| crystal | space group | system | observed | method | volume [Å³ per atom] |
|---|---|---|---|---|---|
| W2Ru7Ni | #156 | - | - | r²SCAN | 13.8 |
| Ag5Al4 | I4/mmm | - | - | PET-MAD-S 1.6 (machine-learned potential) | 16.5 |
| ZrTaV4 | #24 | - | - | PBEsol | 15.3 |
| C6H16Al2Cl4N2 | P-1 | +0.5% uniaxial strain along [010] | - | HSE06+D3 | 11.5 |
| VNb7 | #123 | - | - | GFN1-xTB (tight binding) | 17.6 |
| Mg2AlTaO6 | #146 | - | - | PBEsol | 10.1 |
| BaBe2ZnB2O6F2 | P-3 | at 8 GPa | - | HSE06 | 9.4 |
| Nb4W5Mo | #123 | - | - | r²SCAN | 16.6 |
| MoRuCoSi3 | #25 | - | - | PET-OMat-S (machine-learned potential) | 14.8 |
| HgO | #154 | +0.75% (10-10) biaxial strain | unstrained HgO (Imm2): volume = 16.13 Å³/atom (diffraction) | vdW-DF-C09 | 15.0 |
| BaSr2S3 | #71 | - | - | PBEsol+SOC | 28.3 |
| C5H13N3O3 | #2 | +1% (001) biaxial strain | unstrained C5H13N3O3 (P-1): volume = 9.02 Å³/atom (120 K, diffraction) | HSE06+D3(BJ) | 9.1 |